Computed values

Ta3Pd2 (space group I4/mmm) by r²SCAN+rVV10 => bulk elastic modulus 220 GPa
Mn3Pd7 (space group C2/m), (111) surface by r²SCAN+rVV10 => specific surface energy 2.1 J m-2
Ca-Y-Al compound CaYAl₄ (space group F4̄3m, #216) by r2SCAN => magnetic moment 0.0 μB per atom
V2GaN (space group P63/mmc) by PBEsol => density 6.77 g/cm3, E_hull (compound itself excluded from the hull) -24 meV per atom, N(E_F) 0.74 per eV per atom
CuAlS2 (space group R-3m) by HSE06 => volume 19 Å3/atom; vs observed: CuAlS2 (I-42d): volume 18.57 Å³/atom (diffraction)
InGa2S4 (space group Fd-3m) by r2SCAN => volume 21 Å3/atom
O₈RbS₂Sc (space group P3̄m1, #164), (0001) slab by r²SCAN+rVV10 => ionisation energy 6.1 eV
Al₂As₂O₇Sr (space group R32, #155) by HSE06, of the electrons alone, at long wavelengths => optical anisotropy Δn 0.093, index of refraction (n) 1.683
LaCo5Ge3 (space group Cmcm), compare: mixture by RPBE => RPBE equilibrium volume 15.44 Å3/atom, formation energy computed using the RPBE functional -0.299 eV atom⁻¹, highest RPBE on-site magnetic moment 1.06 μB
TlY5Se4 (space group I4/m) by r²SCAN, with independent particles => extinction coefficient k of the film at 365 nm 1.45, real part of the film's complex refractive index at 365 nm 1.81
Ca3Ta2O8 (space group I41/a), (121) surface by r2SCAN => ionisation energy 5.9 eV
AgCd2GaS4 (space group Pmn21) by G0W0 with spin-orbit coupling => calculated E_g 2.4 eV; vs observed: band gap 2.28 eV (single crystal, 297 K, optical absorption edge)